Q: What does r2SCAN+rVV10 give for orthorhombic Ni2Sc7Te2 (Imm2, orthorhombic)?
A: The mean atomic volume is 21 Å³ per atom.

Task: estimate the PBE0 result for orthorhombic Ba8IrO32Sr23 (Pmmm, orthorhombic).
Answer: mean atomic volume 18 Å³ per atom

Q: What does r2SCAN+rVV10 give for trigonal CdF2O6S2 (P-3, trigonal)?
A: The mean atomic volume is 14 Å³ per atom.

Task: estimate the r2SCAN result for cubic GaNi2V (Fm-3m, cubic).
Answer: mean atomic volume 12 Å³ per atom
As measured, it has a volume of 12.23 Å³/atom (diffraction).

Q: What does r2SCAN+rVV10 give for tetragonal AsScTe (P4/nmm, tetragonal)?
A: The mean atomic volume is 22 Å³ per atom.

Task: estimate the r2SCAN result for HfNiSi2 (P4/nmm).
Answer: mean atomic volume 15 Å³ per atom

Q: What does r2SCAN give for Ca2AlNbO6 (P21/c)?
A: The mean atomic volume is 11 Å³ per atom.

Task: estimate the r2SCAN+rVV10 result for monoclinic Lu2MgTe4 (P2/m, monoclinic).
Answer: mean atomic volume 31 Å³ per atom

Task: estimate the r2SCAN+rVV10 result for tetragonal Cd3SeTe2 (I-4m2, tetragonal).
Answer: mean atomic volume 32 Å³ per atom

Task: estimate the r2SCAN+U result for triclinic Fe7O18Ti5 (P1, triclinic).
Answer: mean atomic volume 11 Å³ per atom

Task: estimate the HSE06 result for trigonal O9Sr4Ta2 (P-3c1, trigonal).
Answer: mean atomic volume 15 Å³ per atom

Q: What does r2SCAN give for AlC3V4 MAX phase (P63/mmc, hexagonal)?
A: The mean atomic volume is 10 Å³ per atom.

Q: What does r2SCANh give for tetragonal GeMg15P32Sn16 (I-4, tetragonal)?
A: The mean atomic volume is 25 Å³ per atom.

Q: What does r2SCAN+rVV10 give for tetragonal HfTe (P4/nmm, tetragonal)?
A: The mean atomic volume is 25 Å³ per atom.

Q: What does r2SCAN+U give for NaVSi2O6 (C2/c)?
A: The mean atomic volume is 11 Å³ per atom.
In the lab, it shows a volume of 10.67 Å³/atom (diffraction).

Q: What does r2SCAN give for hexagonal AlGeN4Ti6 (P-6m2, hexagonal) (nonmagnetic calculation)?
A: The mean atomic volume is 12 Å³ per atom.

Q: What does PBE0 give for Ca3La2Ag3RhF18 (P1)?
A: The mean atomic volume is 14 Å³ per atom.

Q: What does r2SCANh give for MgCd2ZnTe4 (I-4)?
A: The mean atomic volume is 33 Å³ per atom.

Task: estimate the r2SCAN+U result for calcite-type BFeO3 (R-3c, rhombohedral).
Answer: mean atomic volume 9 Å³ per atom
As measured, BFeO3 (R-3c) has a volume of 8.95 Å³/atom (diffraction).

Task: estimate the HSE06 result for trigonal Li2O4SiSr (P3121, trigonal).
Answer: mean atomic volume 11 Å³ per atom

Task: estimate the HSE06 result for tetragonal Mg7NiO8 (P4/mmm, tetragonal).
Answer: mean atomic volume 9 Å³ per atom

Q: What does r2SCAN give for cubic Pt7Sb (Fm-3m, cubic)?
A: The mean atomic volume is 16 Å³ per atom.

Task: estimate the r2SCAN+rVV10 result for tetragonal Cd5Ga2Se8 (I-4m2, tetragonal).
Answer: mean atomic volume 27 Å³ per atom

Task: estimate the r2SCAN+rVV10 result for Na2LiAlP2 (Cmce).
Answer: mean atomic volume 19 Å³ per atom
As measured, it has a volume of 19.00 Å³/atom (diffraction).

Task: estimate the r2SCANh result for rhombohedral O16SnZn7 (R-3, rhombohedral).
Answer: mean atomic volume 10 Å³ per atom

Q: What does r2SCAN give for monoclinic CuNbTe2 (P21/m, monoclinic)?
A: The mean atomic volume is 23 Å³ per atom.

Task: estimate the r2SCAN result for tetragonal HfSb2Ti3 (I4mm, tetragonal).
Answer: mean atomic volume 20 Å³ per atom

Task: estimate the r2SCAN result for ScTa3C4 (Cmmm).
Answer: mean atomic volume 11 Å³ per atom

Q: What does r2SCAN give for WC-type CCr (P-6m2, hexagonal)?
A: The mean atomic volume is 8 Å³ per atom.

Q: What does r2SCAN+rVV10 give for rhombohedral CaO2V (R-3m, rhombohedral)?
A: The mean atomic volume is 11 Å³ per atom.

Q: What does r2SCAN+rVV10 give for rhombohedral BrH2Nd (R-3m, rhombohedral)?
A: The mean atomic volume is 17 Å³ per atom.

Task: estimate the r2SCAN result for hexagonal BaSi2 (P6/mmm, hexagonal).
Answer: mean atomic volume 25 Å³ per atom
When it is measured, the volume is 26.87 Å³/atom (diffraction).